Simulation summary

We ran GGA-PBEsol on TaZr2NbO8 (space group P-4m2) and found that its volume is 10.7 Å³ per atom. When SbTe$_{3}$ (space group No. 160) (at 4 GPa) is calculated with PBE+D3, the volume is 29.4 Å³ per atom. When TiWN (space group P3m1) is calculated with GGA-PBEsol, the volume is 11.9 Å³ per atom. We ran RPBE on MgZnO$_{2}$ (space group No. 8) (Cm order with 44% unlike pairs) and found that its volume is 12.8 Å³ per atom. We ran r²SCAN on cubic Sr2CdWO6 (external pressure of 2 GPa) and found that its volume is 13.9 Å³ per atom. When KLaHf2O6 (space group P4/mmm) is calculated with GGA-PBE, the volume is 14.0 Å³ per atom. We ran PET-OMAD-S (machine-learned potential) on ScInAlN3 (space group P3m1) (-1.5% uniaxial strain along [1-100]) and found that its volume is 10.6 Å³ per atom. When Li$_{2}$PdSb (space group No. 216) is calculated with SevenNet-l3i5 (machine-learned potential), the volume is 16.3 Å³ per atom. We ran GGA-PBE on MgZrAgTl (space group F-43m) and found that its volume is 21.2 Å³ per atom. We ran PET-OMat-S (machine-learned potential) on Si3CSn2 (space group P3m1) (+3% biaxial strain in the (0001) plane) and found that its volume is 22.3 Å³ per atom. When InGa$_{3}$P$_{4}$ (space group No. 160) is calculated with GFN1-xTB (tight binding), the volume is 23.2 Å³ per atom. When SrSnZr$_{2}$O$_{6}$ (space group No. 123) is calculated with SevenNet-l3i5 (machine-learned potential), the volume is 14.8 Å³ per atom. We ran PET-OMat-S (machine-learned potential) on Fe$_{4}$CoMn (space group No. 6) and found that its volume is 11.3 Å³ per atom. We ran r²SCAN on TaNbWC$_{3}$ (space group No. 156) (-1.5% uniaxial strain along [0001]) and found that its volume is 10.9 Å³ per atom. We ran GGA-PBE on Pb$_{2}$SSe (space group No. 166) and found that its volume is 28.5 Å³ per atom. We ran GGA-PBEsol on MgPb2S2Se (space group Imm2) (-4.5% biaxial strain in the (001) plane) and found that its volume is 22.7 Å³ per atom. We ran GGA-PBEsol on WMoO6 (space group P4212) and found that its volume is 13.5 Å³ per atom. When cubic AgNbO$_{3}$ is calculated with DFT-LDA, the volume is 12.1 Å³ per atom. In experiments on AgNbO3 (Pbcm), the volume is 12.15 Å³/atom (292 K, diffraction). We ran r²SCAN on tetrataenite (FeNi) and found that its volume is 11.2 Å³ per atom. In the lab, it shows a volume of 11.49 Å³/atom (diffraction). When Er$_{3}$NiGaS$_{7}$ (space group No. 173) is calculated with GGA-PBE, the volume is 20.0 Å³ per atom. When Ca$_{2}$F$_{3}$Cl (space group No. 160) (at 4 GPa) is calculated with GGA-PBE, the volume is 16.2 Å³ per atom. When 10H-ZnS (space group No. 186) (-1.5% uniaxial strain along [11-20]) is calculated with r²SCAN, the volume is 19.4 Å³ per atom. Measurements on unstrained ZnS (10-layer polytype, P63mc) find a volume of 19.76 Å³/atom (diffraction). We ran GGA-PBEsol on hcp Cd (+0.75% uniaxial strain along [11-20]) and found that its volume is 20.8 Å³ per atom. Experimentally, unstrained Cd (P63/mmc) has a volume of 21.59 Å³/atom (diffraction). We ran GGA-PBEsol on Mg$_{6}$AuAg (space group No. 123) and found that its volume is 19.1 Å³ per atom.